Calculated properties

formula; space group; system; measured; functional; remark; result
rock salt lutetium monobismuthide; -; -; -; r2SCAN; -; N(E) within ~0.4 eV of EF 0.125 states/eV per atom
Hf2ZrSnO8; I-42m, no. 121; -; -; PBE+D3(BJ); -; computed bandgap energy 3.68 eV
hexagonal indium mononitride; -; -; volume = 15.39 Å³/atom (diffraction); PBE; -; volume per atom 16.3 Å3/atom
Mg4P2Se; P4/mmm, no. 123; P(Se)[0], 28 atoms per supercell, pure elements as reference; -; r2SCAN; -; defect formation energy 1.98 eV
Mg2Zn2SnSiO8; Imm2; -; -; r2SCAN; -; heat of formation -2.29 eV/atom
cobalt monophosphide; Pnma, no. 62; -; formation enthalpy = -125.6 kJ/mol (298 K, relative to white phosphorus); MS2; doubtful: it includes the strain energy of another functional's geometry; heat of formation -0.52 eV/atom
AuCuSn8; C222, no. 21; (010) surface plane, 11.8 Å thick film; -; PET-MAD-S 1.6 (machine-learned potential); -; surface energy 0.36 J/m2
Ga6TeSe5; -; V(Ga)[0] (next to 1 Ga, 2 Se and 1 Te) in a sheet, 36 atoms per supercell, pure elements as reference; -; PBEsol; -; defect formation energy 2.08 eV
ZrSnTe4; P2/m, no. 10; free-standing 2D crystal, N = 2 layers; -; r2SCAN+rVV10; -; N(E) within ~0.2 eV of EF 0.275 states/eV per atom
nickel; -; thin film exposing the (0001) face, thickness ≈ 10 Å, Cu substituted for the outermost Ni; -; r2SCAN; -; vacuum work function 4.98 eV
osbornite (titanium(III) nitride); -; (001) surface plane, 8.3 Å thick film; -; rev-vdW-DF2; -; N(E) within ~0.2 eV of EF 0.533 states/eV per atom
KAuF4; I4/mcm; neutral F interstitial, 24-atom cell; -; PBE+D3(BJ); -; "computed largest gap near EF 1.218 eV; computed energy gap between occupied and unoccupied states 0.460 eV"
B20 nickel monosilicide; P2_13, no. 198; (001) surface plane, 6.7 Å thick film; -; r2SCAN; doubtful: it includes the strain energy of another functional's geometry; surface energy 0.97 J/m2
ZrTa7C8; I4/mmm, no. 139; V(Ta)[0] (site 2 of 3), 32 atoms per supercell, pure elements as reference; -; MACE-MPA-0 (machine-learned potential); -; defect formation energy 4.23 eV
In2TeS; -; free-standing 2D crystal; -; HSE06@PBE; doubtful; valence band maximum below the vacuum level 6.12 eV
MnCo4Ni3; P-4m2, no. 115; -; -; PBEsol; doubtful: it includes the strain energy of another functional's geometry; heat of formation 0.03 eV/atom
rock salt zirconium(III) nitride; Fm-3m, no. 225; V(Zr)[0], calculated in a cell of 54 atoms; -; r2SCAN; -; "mean radial displacement of the defect's first coordination shell (positive outward) 0.093 Å; maximum displacement of a host atom from its unrelaxed position 0.093 Å"
TiTaAl4; Amm2; Ga substituting for Al (site 2 of 4), 1 in 24; -; PBEsol; -; N(E) within ~0.4 eV of EF 0.428 states/eV per atom
δ-AuSn; -; Al(Sn), Al doping level: 25%; -; PBEsol; -; N(E) within ~0.4 eV of EF 0.319 states/eV per atom
SnGeTe2; R3m; (11-20) surface, 4.3 Å film; -; PBEsol; -; surface energy 0.27 J/m2
MnP-type zirconium monotelluride; -; (100) surface plane, 7.4 Å thick film; -; PET-MAD-S 1.6 (machine-learned potential); -; surface energy 1.09 J/m2
MgSnI5Br; -; free-standing 2D crystal; -; PBE; -; "average nearest-neighbor distance ⟨dNN⟩ 2.826 Å; vertical distance between the top and bottom atoms 3.469 Å; lattice constant a 7.236 Å; length of lattice vector b 7.278 Å; average distance between Br and its 2 nearest neighbours 2.703 Å; average distance between I and its 2 nearest neighbours 2.922 Å"
wurtzite mercury(II) telluride; -; -; HgTe (F-43m): volume = 34.01 Å³/atom (diffraction); r2SCAN; -; volume per atom 35.6 Å3/atom
Mg2Hg; Pnma, no. 62; -; -; PBE; -; N(E) within ~0.4 eV of EF 0.326 states/eV per atom